{"formula": "tetragonal Cs2HF", "sg": "#123", "xc": "r²SCAN+rVV10", "average volume per atom [Å^3/atom]": 24.6}
{"formula": "ZnGa2ZrN4", "sg": "R3m", "xc": "PBEsol, for one domain at 0 K", "absolute c-axis piezoelectric strain coefficient d33 [pC/N]": 1.4}
{"formula": "ilmenite-type LiNbO3", "sg": "R-3", "xc": "HSE06 hybrid DFT", "calculated direct gap Eg^dir [eV]": 5.50, "expt.": "LiNbO3 (R3c): smallest direct gap = 4.3 eV (single crystal, 298 K, direct transition)"}
{"formula": "hexagonal NaScI3", "sg": "#188", "xc": "r²SCAN+rVV10", "average volume per atom [Å^3/atom]": 33.6}
{"formula": "Rb2Ga2As2O7", "sg": "P-3m1", "case": "gap: G0W0", "xc": "the Bethe-Salpeter equation (on r²SCAN's bands, from G0W0's gap)", "calculated energy of the lowest optically active exciton (with Eg from G0W0) [eV]": 5.55}
{"formula": "SrIrSi", "sg": "P213", "xc": "r2SCAN meta-GGA", "formation energy from the elements [eV atom⁻¹]": -0.79}
{"formula": "hexagonal NaPbLaCl6", "sg": "#174", "xc": "r²SCAN+rVV10", "average volume per atom [Å^3/atom]": 24.3}
{"formula": "apatite-type strontium chloride phosphate", "xc": "r²SCAN+rVV10", "average volume per atom [Å^3/atom]": 14.3, "expt.": "volume = 14.44 Å³/atom (diffraction)"}
{"formula": "tetragonal MgCd2MnTe4", "sg": "#121", "xc": "r²SCAN+rVV10", "net magnetization [μB per atom]": 0.00}
{"formula": "CaGeN2", "sg": "P212121", "xc": "a calculation of effective masses (r²SCAN on LDA's structure, without spin-orbit coupling)", "effective hole mass mh* along the direction of smallest mass [m0]": 0.72, "hole effective mass in the heaviest direction [m0]": 3.25, "hole density-of-states effective mass [m0]": 1.77, "energy separation between the highest and second-highest valence bands at the VBM k-point [eV]": 0.28, "smallest separation ΔE_min to the next band for near-edge hole states [eV]": 0.22}
{"formula": "SrBrO2(ClO2)", "sg": "Cm", "xc": "r2SCAN meta-GGA", "static dielectric constant κ": 6.3}
{"formula": "cubic Y4SiAs3", "sg": "#221", "xc": "r2SCAN meta-GGA", "formation energy from the elements [eV atom⁻¹]": -1.48}
{"formula": "monoclinic ScRh3B2", "sg": "#8", "xc": "r2SCAN meta-GGA", "formation energy from the elements [eV atom⁻¹]": -0.72}
{"formula": "monoclinic LuZrO3F", "sg": "#4", "xc": "r2SCAN meta-GGA", "remark": "without LO-TO splitting", "highest optical phonon frequency at Γ [cm-1]": 697}
{"formula": "rhombohedral SnNb2S4", "sg": "#166", "xc": "anisotropic Eliashberg theory in r²SCAN", "Tc (anisotropic Eliashberg, r2SCAN) [K]": 13.8}
{"formula": "Th2As3S", "sg": "P4mm", "xc": "r2SCAN meta-GGA", "formation energy from the elements [eV atom⁻¹]": -1.53}
{"formula": "triclinic Al3BS6", "sg": "#1", "xc": "r2SCAN meta-GGA", "formation energy from the elements [eV atom⁻¹]": -0.99}
{"formula": "cubic Li2PdSb", "sg": "#216", "xc": "r2SCAN meta-GGA", "average volume per atom [Å^3/atom]": 15.9}
{"formula": "KHfF5", "sg": "P-1", "xc": "r2SCAN meta-GGA", "electronic dielectric constant": 2.10, "lowest zone-center optical phonon frequency [cm-1]": 62, "maximum zone-center phonon frequency with LO-TO splitting [cm-1]": 613}
{"formula": "hexagonal Pd2GeSb", "sg": "#187", "xc": "DFT (PBEsol)", "average volume per atom [Å^3/atom]": 18.4}
{"formula": "orthorhombic Sn3SeS2", "sg": "#62", "xc": "r2SCAN meta-GGA", "formation energy from the elements [eV atom⁻¹]": -0.47}
{"formula": "rhombohedral Ca2N (dicalcium nitride)", "sg": "#166", "xc": "r2SCAN meta-GGA", "resistivity ρ at 300 K [μΩ cm]": 9.8}
{"formula": "monoclinic Bi4Re2O13", "sg": "#7", "xc": "a learned potential, harmonic, on a structure that the potential relaxed and DFT didn't", "frequency of the softest zone-centre optic mode with a machine-learning interatomic potential (negative when imaginary) [cm-1]": 23, "highest Γ-point phonon frequency without LO-TO splitting (machine-learning potential) [cm-1]": 987, "lowest cell-doubling zone-boundary phonon frequency (MLIP, imaginary modes shown as negative) [cm-1]": 15, "MLIP minimum phonon frequency ω_min (negative if imaginary, otherwise 0) [cm-1]": 0, "phonon ω_max (MLIP) [cm-1]": 988, "⟨ωph⟩ (ML potential) [cm-1]": 333}
{"formula": "Sc2InC MAX phase", "xc": "DFT (PBEsol)", "resistivity ρ at 300 K [μΩ cm]": 31.0}
{"formula": "tetragonal ThSbAs", "sg": "#139", "xc": "r2SCAN meta-GGA", "calculated density [g/cm³]": 8.83, "energy above the convex hull of competing phases [meV per atom]": 23, "cohesive energy [eV atom⁻¹]": 4.92, "DOS(EF) [per eV per atom]": 0.27}
{"formula": "cubic NaSrAu2", "sg": "#225", "case": "wavelength: 633, thickness: 10", "xc": "PBEsol, from the optical spectrum", "plasma frequency of the Drude term [eV]": 4.91}
{"formula": "SrAl2S4", "sg": "I422", "xc": "r2SCAN meta-GGA", "average volume per atom [Å^3/atom]": 23.6}
{"formula": "MgAu3", "sg": "P63/mmc", "xc": "r2SCAN meta-GGA", "calculated density [g/cm³]": 14.76, "energy above the convex hull of competing phases [meV per atom]": 6, "cohesive energy [eV atom⁻¹]": 3.40, "DOS(EF) [per eV per atom]": 0.26}
{"formula": "orthorhombic YTe2I", "sg": "#63", "xc": "a learned potential, on a structure that the potential relaxed and DFT didn't", "equilibrium volume V0 from ML force field relaxation only (no DFT relaxation) [Å^3/atom]": 31.18, "MLIP formation energy (MLIP-relaxed structure, no DFT relaxation) [eV atom⁻¹]": -1.035, "MLP-predicted formation energy with respect to competing phases for a structure relaxed by the MLP only, without DFT [meV per atom]": 239}
{"formula": "Ag6GaO2", "sg": "P-3m1", "case": "no spin", "xc": "r2SCAN meta-GGA", "calculated density [g/cm³]": 9.47, "cohesive energy [eV atom⁻¹]": 3.46, "DOS(EF) [per eV per atom]": 0.171}
{"formula": "FrUTaO6", "sg": "P21", "xc": "r2SCAN meta-GGA", "formation energy from the elements [eV atom⁻¹]": -3.08}
{"formula": "α-Al2O3", "sg": "R-3c", "xc": "HSE06 hybrid DFT", "calculated direct gap Eg^dir [eV]": 8.16, "calculated density [g/cm³]": 4.00, "energy above the convex hull of competing phases [meV per atom]": -342, "expt.": "band gap = 8.8 eV (α (sapphire)), density = 3.98 g/cm³ (ceramic, sintered)"}